First-principles data

| crystal | space group | case | functional | remark | result | experimental value |
|---|---|---|---|---|---|---|
| Sc4B | No. 63 | - | r2SCAN | - | ρ_calc 3.08 g/cm³; formation energy with respect to competing phases 103 meV/atom; cohesive energy (E_coh) 4.63 eV per atom; N(EF) 0.81 per eV per atom | - |
| Na2YbMgS3 | No. 62 | - | r2SCAN | - | V/N 21.4 Å^3/atom | - |
| Au2Ir2Te5 | No. 6 | - | r2SCAN+rVV10 | - | formation energy -0.22 eV per atom | - |
| Mn3MoN4 | No. 121 | - | r2SCAN | - | modulus of rigidity 51 GPa; Young's modulus (Y) 136 GPa | - |
| V6Mo13N20 | No. 147 | - | r2SCAN | - | formation energy -0.79 eV per atom | - |
| ZnIn2As2Te | No. 44 | - | r2SCAN | - | formation energy -0.44 eV per atom | - |
| Y4FeAs4O | No. 107 | - | r2SCAN+rVV10 | the magnetic order is undecided | largest atomic magnetic moment 2.81 Bohr magnetons; volume magnetization μ0M 0.00 T; Fermi-level spin polarization magnitude 0.00 %; energy gain of the FM state over the most stable alternative spin configuration -156 meV per magnetic atom | - |
| HfZnSi2 | No. 12 | - | r2SCAN | - | computed bandgap 0.00 eV | - |
| Si3As2Se3 | No. 36 | - | r2SCAN+rVV10 | - | ρ_calc 4.04 g/cm³; formation energy with respect to competing phases 20 meV/atom; cohesive energy (E_coh) 3.90 eV per atom | - |
| LaCo2As2 | No. 139 | - | r2SCAN | - | largest atomic magnetic moment 1.03 Bohr magnetons; volume magnetization μ0M 0.27 T; Fermi-level spin polarization magnitude 4 %; energy gain of the FM state over the most stable alternative spin configuration 5 meV per magnetic atom | net moment = 0.176 μB/atom (with 1.98 Co atoms per formula unit, at 10 K, from the magnetisation in a field, on a polycrystal) |
| SbBr2Cl9 | No. 2 | - | r2SCAN+rVV10 | - | magnetic moment per atom 0.00 μB per atom | - |
| NaLaAlMoO6 | No. 129 | - | HSE06 | - | magnetic moment per atom 0.00 μB per atom | - |
| Fe2OCl4 | No. 12 | - | r2SCAN+U+rVV10 | - | ρ_calc 2.99 g/cm³ | - |
| Cs4InSn2Bi | C2/c | (11-2) surface | r2SCAN | - | ionization potential 1.87 eV | - |
| V2AuGe | Pmmn | - | r2SCAN | - | ρ_calc 10.13 g/cm³; formation energy with respect to competing phases 45 meV/atom; cohesive energy (E_coh) 4.44 eV per atom; N(EF) 0.46 per eV per atom | - |
| TcClF3 | No. 136 | - | r2SCAN+rVV10 | - | formation energy -1.97 eV per atom | - |
| TiNb2O3 | No. 123 | - | r2SCAN | - | formation energy -2.41 eV per atom | - |
| WN | P63mc | - | r2SCAN | - | magnetic moment per atom 0.00 μB per atom | - |
| FeRu3 | No. 187 | - | r2SCAN | - | formation energy 0.08 eV per atom | - |
| MnGeTeO6 | No. 150 | - | HSE06+D3 | - | computed Eg^dir 2.11 eV; ρ_calc 6.10 g/cm³ | - |
| Cr2NiIn | No. 216 | - | r2SCAN | - | V/N 14.9 Å^3/atom | - |
| Fe9Ni2Ir5 | No. 123 | - | r2SCAN | - | formation energy -0.11 eV per atom | - |
| ScMoO2 | No. 15 | - | r2SCAN+U | - | largest atomic magnetic moment 2.13 Bohr magnetons; volume magnetization μ0M 0.00 T; energy gain of the FM state over the most stable alternative spin configuration -567 meV per magnetic atom | - |
| Mn3InGaAs4 | No. 156 | - | r2SCAN+rVV10 | - | ρ_calc 6.14 g/cm³; formation energy with respect to competing phases 44 meV/atom; cohesive energy (E_coh) 3.51 eV per atom; N(EF) 0.31 per eV per atom | - |
| copper oxyselenite | No. 9 | - | r2SCAN+U | - | largest atomic magnetic moment 0.68 Bohr magnetons; volume magnetization μ0M 0.00 T; energy gain of the FM state over the most stable alternative spin configuration -11 meV per magnetic atom | Cu2O(SeO3) (P213): ordered moment = 0.61 μB (for Cu, total ordered moment per Cu, two-sublattice ferrimagnetic model, neutron powder diffraction), saturation moment per atom = 0.151 μB (single crystal, 5 K, magnetometry) |
| Mg2CoNi3 | R-3m | - | r2SCAN | - | ρ_calc 6.02 g/cm³; formation energy with respect to competing phases 21 meV/atom; cohesive energy (E_coh) 3.80 eV per atom; N(EF) 0.74 per eV per atom | - |
| FeRh2 | No. 139 | - | r2SCAN | - | computed bandgap 0.00 eV | - |
| MgTa2N4 | No. 92 | - | r2SCAN | - | magnetic moment per atom 0.00 μB per atom | - |
| Y6Ni2Ag | No. 71 | - | r2SCAN | - | V/N 24.9 Å^3/atom | - |
| MnIr8 | No. 139 | - | r2SCAN | - | bulk modulus K 331 GPa | - |
| Fe4AlGeO8 | No. 198 | - | HSE06 | - | computed bandgap 1.71 eV | - |
| Cs2K4CdP2Te | R-3m | - | r2SCAN | - | V/N 43.5 Å^3/atom | - |